Task: estimate the MS0 result for AgCu₂AuSn₂ [I4mm, No. 107] (+3.6% shear deformation between [110] and [001]).
Answer: density of states within about 0.2 eV of the Fermi level 0.302 states/eV per atom

Task: estimate the DFT-LDA result for SnWS₃Se [P3m1, No. 156].
Answer: density of states within about 0.2 eV of the Fermi level 0.290 states/eV per atom

Task: estimate the r2SCAN meta-GGA result for NbO [P6̄m2, No. 187].
Answer: density of states within about 0.2 eV of the Fermi level 0.479 states/eV per atom and mean Fermi velocity 6.512 10⁵ m/s

Q: What does r2SCAN meta-GGA give for YPd₂Sn [Fm3̄m, No. 225] (under 5 GPa)?
A: The density of states within about 0.2 eV of the Fermi level is 0.469 states/eV per atom, the mean Fermi velocity is 5.392 10⁵ m/s, the Drude plasma energy (mean over directions) is 4.535 eV and the resistivity times mean free path, ρλ (mean over directions) is 14.27 10⁻¹⁶ Ω m².

Task: estimate the WC result for WMo₂C₃ [Amm2, No. 38].
Answer: density of states within about 0.2 eV of the Fermi level 0.193 states/eV per atom

Task: estimate the DFT (PBEsol) result for YRh₃P [I4mm, No. 107].
Answer: density of states within about 0.2 eV of the Fermi level 0.546 states/eV per atom, shear modulus (Hill average) 59.37 GPa, Young's modulus (Hill average) 161.1 GPa, elastic constant C11 241.2 GPa, elastic constant C12 144.6 GPa and elastic constant C13 163.7 GPa

Task: estimate the DFT-LDA result for Pt4AgTiCu4 [Pmmm] (-1.5% biaxial strain in the (100) plane).
Answer: density of states within about 0.2 eV of the Fermi level 0.501 states/eV per atom

Task: estimate the DFT (PBEsol) result for Ba₂ZrNbO₆ [Fm3̄m, No. 225] (under 2 GPa).
Answer: density of states within about 0.2 eV of the Fermi level 0.203 states/eV per atom

Task: estimate the HISS result for CoNiGe₂Si₂ [R3̄m, No. 166].
Answer: density of states within about 0.2 eV of the Fermi level 0.163 states/eV per atom

Q: What does HSE06 hybrid DFT give for W4CuGa [I422]?
A: The density of states within about 0.2 eV of the Fermi level is 0.328 states/eV per atom, the shear modulus (Hill average) is 83.61 GPa, the Young's modulus (Hill average) is 227.2 GPa, the elastic constant C11 is 354.2 GPa, the elastic constant C12 is 274.9 GPa and the elastic constant C13 is 184.1 GPa.

Q: What does HSE06 hybrid DFT give for MoZn₂Al [P4/mmm, No. 123] (+4.5% shear deformation between [100] and [001])?
A: The density of states within about 0.2 eV of the Fermi level is 0.413 states/eV per atom, the mean Fermi velocity is 4.896 10⁵ m/s, the energy relative to the unstrained cell is 9.596 meV/atom and the shear stress is 4.820 GPa.

Task: estimate the DFT (PBEsol) result for LaAg₄Zn₂ [I4/mmm, No. 139] (using the LaAg₄Al₂ cell parameters).
Answer: density of states within about 0.2 eV of the Fermi level 0.475 states/eV per atom

Q: What does DFT (PBEsol) give for EuAgSF [P4/nmm, No. 129]?
A: The density of states within about 0.2 eV of the Fermi level is 2.646 states/eV per atom, the spin polarisation near the Fermi level is 98.02 % and the largest spin moment on one atom is 6.676 μB.

Task: estimate the r2SCAN meta-GGA result for Au₅Cd [P6̄2m, No. 189].
Answer: density of states within about 0.2 eV of the Fermi level 0.264 states/eV per atom, Drude plasma energy (mean over directions) 8.326 eV, Drude plasma energy (in the basal plane) 8.141 eV, Drude plasma energy (along c) 8.685 eV, resistivity times mean free path, ρλ (mean over directions) 9.516 10⁻¹⁶ Ω m² and resistivity times mean free path, ρλ (in the basal plane) 9.662 10⁻¹⁶ Ω m²

Task: estimate the vdW-DF-cx result for SrCa₂LaNi [P4/mmm, No. 123].
Answer: density of states within about 0.2 eV of the Fermi level 0.760 states/eV per atom

Task: estimate the r2SCAN-L result for CaNi₂Si [P6₃/mmc, No. 194].
Answer: density of states within about 0.2 eV of the Fermi level 0.564 states/eV per atom

Q: What does OFR2 give for Ga₂AsTe [R3̄m, No. 166]?
A: The density of states within about 0.2 eV of the Fermi level is 0.295 states/eV per atom and the mean Fermi velocity is 9.541 10⁵ m/s.

Task: estimate the DFT-LDA result for Sr₂Li₂SiGe [P4mm, No. 99].
Answer: density of states within about 0.2 eV of the Fermi level 0.596 states/eV per atom

Task: estimate the optPBE-vdW result for HfSn2 [Cmcm] (-0.75% biaxial strain in the (001) plane).
Answer: density of states within about 0.2 eV of the Fermi level 0.394 states/eV per atom, energy relative to the unstrained cell 0.890 meV/atom and mean in-plane stress, positive in tension -0.743 GPa

Task: estimate the WC result for Mn3Pt [Pm-3m] (+3% biaxial strain in the (110) plane).
Answer: density of states within about 0.2 eV of the Fermi level 1.270 states/eV per atom, mean Fermi velocity 3.372 10⁵ m/s, spin polarisation near the Fermi level 15.67 % and largest spin moment on one atom 0.776 μB
Experimentally, Mn3Pt (Pm-3m) has an ordered moment of 3 μB (for Mn, give or take 0.3, at 77 K, by neutron diffraction, on a powder).

Q: What does AM05 give for In₂Au₄SbBi [Fmmm, No. 69] (remark: doubtful)?
A: The density of states within about 0.2 eV of the Fermi level is 0.461 states/eV per atom.

Task: estimate the DFT (PBEsol) result for LaCu₂SiAs [I4mm, No. 107].
Answer: density of states within about 0.2 eV of the Fermi level 0.336 states/eV per atom, Drude plasma energy (mean over directions) 3.278 eV, Drude plasma energy (in the basal plane) 3.388 eV, Drude plasma energy (along c) 3.046 eV, resistivity times mean free path, ρλ (mean over directions) 24.13 10⁻¹⁶ Ω m² and resistivity times mean free path, ρλ (in the basal plane) 24.03 10⁻¹⁶ Ω m²

Task: estimate the HSE06+D3(BJ) result for 1T-ZrTe2 [P-3m1] (+1% uniaxial strain along [11-20]).
Answer: density of states within about 0.2 eV of the Fermi level 0.207 states/eV per atom, mean Fermi velocity 5.185 10⁵ m/s, energy relative to the unstrained cell 0.571 meV/atom and uniaxial stress, positive in tension 0.781 GPa

Q: What does PBEsol+D3(BJ)+U give for EuZn2GaSi [I4mm]?
A: The density of states within about 0.2 eV of the Fermi level is 0.233 states/eV per atom, the spin polarisation near the Fermi level is 3.91 % and the largest spin moment on one atom is 6.699 μB.

Q: What does DFT (PBEsol) give for 1T-PtTe₂ (uniaxial strain ε = +1% along [112̄0])?
A: The density of states within about 0.2 eV of the Fermi level is 0.414 states/eV per atom, the mean Fermi velocity is 5.795 10⁵ m/s, the energy relative to the unstrained cell is 0.849 meV/atom and the uniaxial stress, positive in tension is 1.206 GPa.

Task: estimate the DFT (PBEsol) result for Mo [Im-3m] (+1.5% uniaxial strain along [001]).
Answer: density of states within about 0.2 eV of the Fermi level 0.631 states/eV per atom, mean Fermi velocity 7.868 10⁵ m/s, Drude plasma energy (mean over directions) 8.719 eV, Drude plasma energy (in the basal plane) 8.752 eV, Drude plasma energy (along c) 8.653 eV and resistivity times mean free path, ρλ (mean over directions) 5.944 10⁻¹⁶ Ω m²
Measurements on Mo (Im-3m) find a product of resistivity and mean free path of 6.2 10⁻¹⁶ Ω m² (film, 295 K, by Fuchs' model, Fuchs-Sondheimer fit of resistivity against thickness). Measurements on unstrained Mo (Im-3m) find a plasma energy of 7.46 eV (Drude fit by eye to infrared optical constants), a plasma energy of 5.78 eV (from infrared Drude fit, optical) and a plasma energy of 7.2 eV (295 K, Drude fit).

Task: estimate the DFT (PBEsol) result for CGeSi₄ [P3m1, No. 156].
Answer: density of states within about 0.2 eV of the Fermi level 0.152 states/eV per atom, shear modulus (Hill average) 52.45 GPa, Young's modulus (Hill average) 133.4 GPa, elastic constant C11 146.7 GPa, elastic constant C12 57.87 GPa and elastic constant C13 60.63 GPa

Q: What does HSE06 hybrid DFT give for Nb₂Ti₃Mn [R3̄m, No. 166] (remark: doubtful: the k-mesh, or the interpolation on it, may be too coarse)?
A: The density of states within about 0.2 eV of the Fermi level is 0.552 states/eV per atom.

Q: What does r2SCAN+rVV10 give for FePt₂Zn [P4/mmm, No. 123]?
A: The density of states within about 0.2 eV of the Fermi level is 0.397 states/eV per atom, the mean Fermi velocity is 6.591 10⁵ m/s, the spin polarisation near the Fermi level is -42.00 % and the largest spin moment on one atom is 3.362 μB.

Task: estimate the r2SCAN+rVV10 result for Pt2NiCuAl2 [R3m] (+4.5% shear strain between [1-100] and [11-20]).
Answer: density of states within about 0.2 eV of the Fermi level 0.469 states/eV per atom, energy relative to the unstrained cell 0.452 meV/atom and shear stress 0.184 GPa

Task: estimate the r2SCAN meta-GGA result for ScTiAu4Al2 [P4/mmm].
Answer: density of states within about 0.2 eV of the Fermi level 0.317 states/eV per atom

Q: What does MS1 give for Pb₂Hg₂SeTe₃ [R3̄m, No. 166] (remark: doubtful)?
A: The density of states within about 0.2 eV of the Fermi level is 0.257 states/eV per atom.